- monoclinic Pt₃PdGeSi₃ (#6): PET-OMat-S (machine-learned potential) formation energy -0.59 eV/atom
- tetragonal Mn₃Co₃GaGe (#99): PBEsol volume 11.4 Å³/atom
- tetragonal Pb₂SnTiO₆ (#123): MACE-MPA-0 (machine-learned potential) (remark: without LO-TO splitting) highest zone-center phonon frequency 704 cm-1
- ZrNiSi4 (R-3m): MACE-MPA-0 (machine-learned potential) (remark: without LO-TO splitting) highest zone-center phonon frequency 370 cm-1
- trigonal MgBeO₂ (#156), uniaxial ε_[11̄00] = +1.5%, ε_⊥ = 0: LDA calculated band gap 4.66 eV
- rhombohedral ZnSnN₂ (#166), in the ZnGeN₂ lattice: PBEsol elastic constant C33 560.5 GPa, elastic constant C44 122.1 GPa, Poisson's ratio (Hill average) 0.316, longitudinal speed of sound in a polycrystal 7.878 km/s, transverse speed of sound in a polycrystal 4.088 km/s, elastic Debye temperature 643.0 K
- orthorhombic Cs₂Ni₃P₂I₂ (#42), +1% (100) biaxial strain: PBEsol longest distance from Cs to its first shell of neighbours 3.962 Å, strain normal to the (100) plane -0.696 %
- alpha-cristobalite-like CO₂: MACE-MPA-0 (machine-learned potential) volume 8.0 Å³/atom; vs experiment: CO2 (Pa-3): volume = 14.82 Å³/atom (150 K, diffraction)
- trigonal CdGeSb₂Te₅ (#156), -2.25% biaxial (0001) strain at constant perpendicular cell length: PBE calculated band gap 0.00 eV
- trigonal WTiSSe₃ (#156): GFN1-xTB (tight binding) bulk modulus 53 GPa
- ZrTiSi2 (Pmmm): PBE (remark: doubtful: it includes the strain energy of another functional's geometry) formation energy -0.51 eV/atom
- wurtzite ZnS, -1% (0001) biaxial strain: PBE lowest optical phonon at the zone centre (negative if imaginary) 68.64 cm⁻¹, mean electronic relative permittivity 5.846; vs experiment: unstrained ZnS (phase not stated): electronic permittivity = 5.13 (square of refractive index)